Calculated properties

hybrid DFT (HSE06) gives (CF4)(ClF) (R3m) a theoretical E_g^dir of 5.13 eV.
hybrid DFT (HSE06) gives Os2Ge3 (Pbcn, orthorhombic) a theoretical E_g^dir of 1.28 eV and a bandgap calculated with spin–orbit coupling (SOC) of 1.19 eV.
hybrid DFT (HSE06) predicts that Cs3Ca2Br7 (I4/mmm, tetragonal) has a theoretical E_g^dir of 5.82 eV.
hybrid DFT (HSE06) predicts that SrMn2Sb2 (P-3m1) has a theoretical E_g^dir of 2.02 eV.
hybrid DFT (HSE06) gives Na2(NO3)Cl (Pnma, orthorhombic) a theoretical E_g^dir of 5.32 eV.
hybrid DFT (HSE06) predicts that Sm2Bi2Si3O12 (I213, cubic) (remark: 4f levels left out) has a theoretical E_g^dir of 5.76 eV.
In the lab, MgTiO3 (R-3) shows a band gap of 3.7 eV (geikielite). hybrid DFT (HSE06) gives geikielite (magnesium titanium trioxide) a theoretical E_g^dir of 5.30 eV.
hybrid DFT (HSE06) predicts that titanium orthosilicate (I-4, tetragonal) has a theoretical E_g^dir of 6.11 eV.
As measured, GaPO4 (C2221) has a density of 3.26 g/cm³ (orthorhombic (pseudotetragonal), metastable modification, X-ray density). As measured, GaPO4 (P3121) has a band gap of 7.1 eV. r²SCANh predicts that gallium(III) phosphate (C2221, orthorhombic) has a theoretical E_g^dir of 6.39 eV and a ρ of 3.25 g/cm³.
hybrid DFT (HSE06) predicts that Sr2UN3Br (P21/c) has a theoretical E_g^dir of 2.52 eV.
hybrid DFT (HSE06) predicts that BaAg2GeS4 (I222, orthorhombic) has a theoretical E_g^dir of 1.74 eV.
hybrid DFT (HSE06) predicts that ordered BaZr0.5Ti0.5O3 (Fm-3m, cubic) has a theoretical E_g^dir of 3.90 eV, a ρ of 6.23 g/cm³ and a formation energy with respect to competing phases of 1 meV/atom.